compound, symmetry, case, experiment, functional, remark, result
Ba₂Sb₂O₇, Imma, -, -, HSE06, -, computed bandgap energy 2.92 eV
L21 AlFeCo₂, -, "(110) surface, slab: large", -, the study of adsorption in BEEF-vdW (on RPBE's structures), -, standard deviation of the hydrogen adsorption energy over the BEEF-vdW ensemble 0.08 eV; standard deviation of the sulfur adsorption energy over the BEEF-vdW ensemble 0.16 eV; BEEF-vdW error estimate for the adsorption energy of hydrogen relative to that of sulfur 0.14 eV
NaV2O4, Pmmn, "(001) surface, on: anion", -, r2SCAN+U, -, ΔE_H* (anion site) -0.83 eV
CdZn₈Fe₃P₈O₃₂, P-1, -, -, r2SCAN+U, the magnetic order is undecided, site magnetic moment (max.) 3.56 μ_B; saturation magnetic polarisation Js 0.22 T; min(E_non-FM) − EFM 0.0 meV per magnetic atom
PtSe₄, P2₁/c, -, -, r2SCAN+rVV10, -, volume per atom 22.8 Å³/atom
Sm2(SeO3)3, P-1, -, -, r2SCAN, -, modulus of rigidity 26 GPa; Young's modulus 65 GPa
SnIn₂CdN₄, I-42m, (111) surface, -, r2SCAN, -, E_surf 1.78 J/m2
SnCdCu₂Te₂S₂, C2, -, -, "the study of doping limits (r2SCAN+rVV10, against HSE06's band edges)", -, "Fermi-level limit for hole doping, measured upward from the top of the valence band 0.10 eV; CBM energy minus n-type Fermi-level pinning energy 0.307 eV"
AgPd₂Mg, I4/mmm, (116) surface, -, PBEsol, -, work function φ 4.44 eV
ThSmN₂, R-3m, -, -, r2SCAN, -, modulus of rigidity 98 GPa; Young's modulus 246 GPa
Ti₃CrLa₃O₁₂, Pm, "V_O⁰, O-rich", -, r2SCAN+U, -, defect formation enthalpy ΔHf 5.41 eV
Ag₂BaGeTe₄, I222, -, -, HSE06, -, magnetic moment per atom 0.00 Bohr magnetons per atom
BeCd₃S₄, Pmn2₁, -, -, r2SCAN+rVV10, -, ⟨γ⟩_Wulff 0.65 J/m2; area fraction of the dominant facet family in the Wulff shape 24 %; flatness of the minimum-surface-energy crystal shape 1.02; formation energy of a 5-nanometer particle -0.763 eV per atom
K4GeSe4, P21, "(100) surface, slab: large", -, the study of adsorption in HSE06+D4 (starting from r2SCAN+rVV10's structures), -, CO adsorption energy (HSE06+D4) -0.28 eV
HgCuAgSiSe₄, Pc, -, -, r2SCAN+rVV10, -, modulus of rigidity 18 GPa; Young's modulus 50 GPa
TiPdSi, Pnma, -, -, HSE06, -, computed bandgap energy 0.00 eV
Fe₄PrB₄, P4₂/n, (110) surface, -, r2SCAN, -, work function φ 2.47 eV
ordered FeGe₀.₅Si₀.₅, P4/mmm, Coᵢ, -, r2SCAN, -, effective volume of one added cobalt atom 56.5 Å3; change in total magnetic moment of the cell on adding one Co atom 0.48 μ_B
Cu₂YGe₂, I4/mmm, -, -, "r2SCAN, for its lowest face", -, specific surface energy 1.05 J/m2; Φ 4.13 eV
NaLiAu2Ge2, Pmn21, -, -, r2SCAN, -, magnetic moment per atom 0.00 Bohr magnetons per atom
Ir₂Ge₃, P6₃/mmc, (20-21) surface, -, r2SCAN, -, E_surf 1.22 J/m2
Zn₄P₆ON₁₂, I-43m, -, -, r2SCAN+rVV10, -, volume per atom 11.2 Å³/atom
ZrCu₄Te₄, P-43m, -, -, r2SCAN+rVV10, -, modulus of rigidity 27 GPa; Young's modulus 70 GPa
Mg2RhCu3, R-3m, (10-11) surface, -, r2SCAN+rVV10, -, E_surf 1.69 J/m2
Cu₂MgY₂, P4/mbm, -, volume = 21.76 Å³/atom (diffraction), r2SCAN, -, volume per atom 21.6 Å³/atom
Ti₄YN₅, I4/m, -, -, r2SCAN, -, bulk modulus 248 GPa
CrMgO₄, Cmcm, -, -, r2SCAN, -, computed bandgap energy 2.66 eV
NaGeSbTe3, P3m1, -, -, HSE06, -, computed minimum direct band gap 1.36 eV; computed band gap with SOC 0.79 eV
Ru₃NiGd₂, P6₃/mmc, -, -, r2SCAN, -, volume per atom 17.3 Å³/atom
Ga₂SiTe, I-42d, (110) surface, -, the study of adsorption in HSE06+D4 (starting from r2SCAN+rVV10's structures), -, HSE06+D4 adsorption energy of hydrogen -0.22 eV
2D layered perovskite Cs₃Sb₂I₉, -, -, -, r2SCAN+rVV10, -, proportion of the equilibrium crystal habit covered by {0001} faces 30 %
Sn₈O₄₀TeS₇, C2, -, -, r2SCANh, -, computed band gap with SOC 4.02 eV; calculated density 4.29 g/cm³; energy relative to competing phases 52 meV/atom